PrAlO3 (R-3c) by vdW-DF3-opt2 -> modulus of elasticity in shear (isotropic) 118 GPa, Young's modulus of a randomly oriented polycrystal 295 GPa, Poisson's ratio of a randomly oriented polycrystal 0.250, c11 355 GPa, c12 134 GPa, c13 96.8 GPa
ErVO4 (I41/amd) by HSEsol -> modulus of elasticity in shear (isotropic) 59.4 GPa, Young's modulus of a randomly oriented polycrystal 158 GPa, Poisson's ratio of a randomly oriented polycrystal 0.332, c11 285 GPa, c12 56.9 GPa, c13 97.4 GPa; vs measured: C11 = 256.6 GPa (Brillouin scattering), C12 = 53 GPa (Brillouin scattering), C13 = 79 GPa (Brillouin scattering)
cubic LaRu₄P₁₂ (Im3̄) by rVV10 -> modulus of elasticity in shear (isotropic) 96.1 GPa, Young's modulus of a randomly oriented polycrystal 237 GPa, Poisson's ratio of a randomly oriented polycrystal 0.235, c11 273 GPa, c12 87.5 GPa, c13 87.5 GPa
α-NbO₂ by revPBE -> modulus of elasticity in shear (isotropic) 78.6 GPa, Young's modulus of a randomly oriented polycrystal 208 GPa, Poisson's ratio of a randomly oriented polycrystal 0.323, c11 308 GPa, c12 125 GPa, c13 143 GPa; vs measured: shear modulus = 97.19 GPa (tetragonal, 296 K, Hill average from single-crystal constants, ultrasonic pulse), Poisson's ratio = 0.319 (tetragonal, 296 K, Hill average from single-crystal constants, ultrasonic pulse), C11 = 433 GPa (single crystal, 293 K), C12 = 93 GPa (low-temperature phase (distorted rutile), at low temperature), C13 = 173 GPa (295 K, ultrasonic velocities)